DFT results

We ran HSE06+D3 on AlPS₄ (aluminum thiophosphate) (I222, No. 23) and found that its computed E_g is 3.9 eV.

We ran MACE-MPA-0 (machine-learned potential) on Cu₂Zr₈InMg (I4/mmm, No. 139) and found that its heat of formation is -0.1 eV atom⁻¹.

As measured, AgInS2 (R-3m) has a volume of 19.76 Å³/atom (diffraction). When AgInS₂ (silver indium sulfide) (R3̄m, No. 166) is calculated with r2SCAN, the cell volume per atom is 20 Å³ per atom.

We ran HSEsol on C54 titanium disilicide (Fddd, No. 70) (-2.4% uniaxial strain parallel to [100]) and found that its DOS within ~0.2 eV of E_F is 0.287 states/eV per atom, its strain energy is 8.354 meV/atom and its σ (uniaxial, tension positive) is -8.571 GPa.

We ran HSE06 on NiAs-type BaO (P63/mmc) (+2.4% uniaxial strain along [1-100], other dimensions held) and found that its softest optical mode frequency at q = 0 (negative if unstable) is 73.05 cm^-1.

When BeRbK₃P₂ (R3m, No. 160) is calculated with r2SCAN+D3(BJ)-ATM, the relative permittivity ε_r (electronic contribution, averaged over directions) is 4.008 and the isotropically averaged refractive index n(λ → ∞) is 2.002.

We ran PET-MAD-S 1.6 (machine-learned potential) on SrRaF₂ (R3̄m, No. 166) and found that its heat of formation is -3.1 eV atom⁻¹.

We ran r2SCAN+rVV10 on Ti₃S₂Se₃Te (P3m1, No. 156) (+5.4% shear, axes [112̄0] and [11̄00]) and found that its average distance from each atom to its closest neighbor is 2.493 angstrom, its min. Ti–1NN distance is 2.406 angstrom and its longest Ti–X distance (X = first-shell neighbor) is 2.799 angstrom.

When V₄CN (P3̄m1, No. 164) is calculated with AM05, the DOS within ~0.2 eV of E_F is 0.540 states/eV per atom.

We ran HSE06 on Co2FeSi (Fm-3m) (-3.6% uniaxial strain along [001]) and found that its cell volume per atom is 11 Å³ per atom.

We ran LDA (VWN) on TaTiNb4Si4 (P4/m) (+1% biaxial strain in the (001) plane, other dimensions held) and found that its DOS within ~0.2 eV of E_F is 0.580 states/eV per atom.

We ran PBEsol on Ga5PAs4 (I-4m2) (+1.6% biaxial strain in the (001) plane, other dimensions held) (remark: without LO-TO splitting) and found that its ω_max(Γ) is 336 cm^-1.

We ran optB88-vdW on ordered Ba₀.₅Ca₀.₅As (P6̄m2, No. 187) (-1% uniaxial strain parallel to [11̄00]) and found that its computed E_g is 0.0 eV.

We ran LDA on VS (Pnma) (+1.5% shear strain between [001] and [100]) and found that its computed E_g is 0.0 eV.

We ran PBEsol on Pb₂AuNi (P3̄m1, No. 164) ((101̄0) biaxial strain, ε_∥ = -3.6%, ε_⊥ = 0) and found that its computed E_g is 0.0 eV.

We ran HSE03 on Ca2NiAuIn4 (Amm2) and found that its transverse elastic wave velocity in the polycrystal is 2.167 km s⁻¹ and its θ_D^el is 252.8 K.

We ran rVV10 on SnSb2Te4 (R-3m) (-0.5% uniaxial strain along [1-100]) and found that its softest optical mode frequency at q = 0 (negative if unstable) is 32.88 cm^-1.

We ran r2SCAN on TaLaBa₂O₆ (R3̄, No. 148) and found that its softest optical mode frequency at q = 0 (negative if unstable) is 32.31 cm^-1.

We ran PET-OMAD-S (machine-learned potential) on ZnMg₂N₂ (I4/mmm, No. 139) (+1% uniaxial strain parallel to [100]) and found that its strain energy is 0.854 meV/atom and its σ (uniaxial, tension positive) is 2.281 GPa.

We ran PBEsol+SOC on Ti2GaN (R3m) (on the lattice of Ti2AlN) and found that its DOS within ~0.2 eV of E_F is 0.470 states/eV per atom and its mean Fermi speed is 3.267 10⁵ m/s.

We ran TASK on ordered GeS₀.₇₅Te₀.₂₅ (C2/m, No. 12) and found that its CBM effective mass is 0.08 m₀.

We ran HSE06 on BiAlKH (P3m1, No. 156) and found that its computed E_g is 1.3 eV.

When IrLa₂ (Pnnm, No. 58) is calculated with HSE06 (remark: doubtful), the heat of formation is -0.7 eV atom⁻¹.

When CuAu₇ (Fmmm, No. 69) is calculated with r2SCAN, the softest optical mode frequency at q = 0 (negative if unstable) is 34.40 cm^-1.